{"compound": "Ir2Au2Ga3Sn3", "space_group": "Pm", "method": "LDA", "volumetric mass density [g/cc]": 11.79, "mean NN distance [Å]": 2.539, "lattice parameter a [Å]": 5.895, "b-axis lattice constant [Å]": 3.974, "unit-cell edge length c [Å]": 8.197, "angle between the a and c axes of the conventional cell [°]": 99.82}
{"compound": "Ti2ZrHfN4", "space_group": "#66", "method": "LAK", "density of states within about 0.4 eV of the Fermi energy [states/eV per atom]": 0.378}
{"compound": "greenockite (CdS)", "system": "-1.6% uniaxial strain parallel to [11-20]", "method": "PBEsol", "strain energy [meV/atom]": 1.107, "uniaxial stress (+ tensile, − compressive) [GPa]": -0.801}
{"compound": "Mo3W", "space_group": "#71", "method": "PBE", "density of states within about 0.2 eV of the Fermi energy [states/eV per atom]": 0.577, "mean carrier speed at the Fermi energy [10⁵ m/s]": 7.291}
{"compound": "Sn2SO5", "space_group": "#12", "method": "SCAN", "reciprocal of the direction-averaged inverse hole effective mass [m0]": 1.317}
{"compound": "WReTe4", "space_group": "P-6m2", "system": "at 3 GPa", "method": "rVV10", "calculated band gap [eV]": 0.00}
{"compound": "double perovskite La2CrFeO6", "space_group": "R-3", "method": "MACE-MPA-0 (machine-learned potential)", "remark": "not the ground state", "mean atomic volume [Å³/atom]": 12.4}
{"compound": "TiS", "space_group": "#187", "system": "+2% uniaxial strain parallel to [0001]", "method": "r2SCAN", "mean carrier speed at the Fermi energy [10⁵ m/s]": 2.328, "strain energy [meV/atom]": 5.315, "uniaxial stress (+ tensile, − compressive) [GPa]": 5.843}
{"compound": "CrTi2CN2", "space_group": "#156", "method": "MACE-MPA-0 (machine-learned potential)", "ΔH_f [eV per atom]": -1.15}
{"compound": "ZrTiS4", "space_group": "#164", "system": "biaxially strained by +1.2% in the (0001) plane", "method": "CHGNet 0.3.0+D3(BJ) (machine-learned potential)", "strain energy [meV/atom]": 1.569, "mean in-plane stress σ_∥ (positive = tensile) [GPa]": 1.218}
{"compound": "Ge3SSe2", "space_group": "Immm", "method": "LDA", "mean atomic volume [Å³/atom]": 20.2}
{"compound": "Ni3Co3In2C2", "space_group": "#115", "method": "PET-OMat-S (machine-learned potential)", "bulk modulus K [GPa]": 197}
{"compound": "Mn2SeTe", "space_group": "#187", "system": "-3.6% uniaxial strain parallel to [0001]", "method": "PBEsol", "average lateral strain [%]": 1.210}
{"compound": "NiPdGe2", "space_group": "#31", "system": "biaxially strained by +2.25% in the (001) plane", "method": "SevenNet-l3i5 (machine-learned potential)", "mean atomic volume [Å³/atom]": 15.3}
{"compound": "Y2O3", "space_group": "P-421c", "system": "+0.8% biaxial strain in the (110) plane", "method": "r2SCAN", "mean atomic volume [Å³/atom]": 18.0, "measured": "unstrained Y2O3 (Ia-3): volume = 14.90 Å³/atom (295 K, diffraction)"}
{"compound": "VCuOTe", "space_group": "#129", "system": "biaxially strained by +0.5% in the (001) plane", "method": "PBE", "calculated band gap [eV]": 0.00}
{"compound": "KCaBi", "space_group": "P4/nmm", "method": "SevenNet-0 (machine-learned potential)", "remark": "without LO-TO splitting", "maximum zone-center phonon frequency (no LO-TO splitting) [1/cm]": 164}
{"compound": "TiHf2CN2", "space_group": "#107", "system": "biaxially strained by +1% in the (001) plane", "method": "MACE-MPA-0 (machine-learned potential)", "strain energy [meV/atom]": 4.091, "mean in-plane stress σ_∥ (positive = tensile) [GPa]": 5.686}
{"compound": "CuAgSe", "space_group": "#63", "method": "r2SCAN", "remark": "without LO-TO splitting", "maximum zone-center phonon frequency (no LO-TO splitting) [1/cm]": 219}
{"compound": "CaLiP", "space_group": "#189", "system": "biaxially strained by -1% in the (0001) plane", "method": "rSCAN", "conduction-band effective mass [m0]": 0.38}
{"compound": "Sn8PdRu", "space_group": "#120", "method": "SevenNet-0 (machine-learned potential)", "mean atomic volume [Å³/atom]": 24.1}
{"compound": "TaBiSe4", "space_group": "#187", "system": "biaxially strained by -3% in the (0001) plane", "method": "PBE+D3(BJ)", "out-of-plane strain normal to (0001) [%]": 1.728}
{"compound": "Ru2LaKO6", "space_group": "#38", "system": "biaxially strained by +2.4% in the (001) plane", "method": "MACE-MPA-0 (machine-learned potential)", "mean atomic volume [Å³/atom]": 13.0}
{"compound": "Zn2NBr", "space_group": "#62", "system": "biaxially strained by +2.4% in the (100) plane", "method": "PBE", "longest N–X distance (X = first-shell neighbor) [Å]": 1.953, "out-of-plane strain normal to (100) [%]": -1.785}